Simulation summary

## wurtzite cadmium sulfide(10-10), 14.6 Å thick
Stillinger-Weber (force field) results
E_surf: 0.80 J/m^2

## trigonal Ga2NAs(11-20) in P3m1, 9.0 Å thick
DFT (r2SCAN) results
remark: doubtful: it includes the strain energy of another functional's geometry
E_surf: 0.06 J/m^2

## MgPb2 in P-6m2, Sb substituting for Pb (next to 6 Mg and 6 Pb), 1 in 16
DFT (PBEsol) results
substitution energy: -0.02 eV

## monoclinic manganese pyrovanadate in C2/m
CHGNet 0.3.0 (machine-learned potential) results
mean atomic volume: 13.3 Å³ per atom
experiment: volume 12.85 Å³/atom (diffraction)

## monoclinic Sn2GeSiO8 in C2, neutral Si_Sn, supercell size: 24 atoms, reference: pure elements
MACE-MPA-0 (machine-learned potential) results
formation enthalpy: -4.34 eV

## CdZnSSe in R3m, (11-20) surface, 6.0 Å film
DFT (PBEsol) results
theoretical smallest direct gap: 1.827 eV
experiment: Cd0.5Zn0.5S0.5Se0.5 (wurtzite, P63mc): band gap 2.43 eV (film, 300 K, optical transmission)

## orthorhombic Cu2Ti(001) in Cmcm, 8.7 Å thick
DFT (LDA) results
D(E) averaged from about 0.2 eV below to about 0.2 eV above E_F: 0.678 states/eV per atom

## full-Heusler Rh2MnGe(110), 8.5 Å thick
DFT (PBE) results
theoretical band gap: 0.00 eV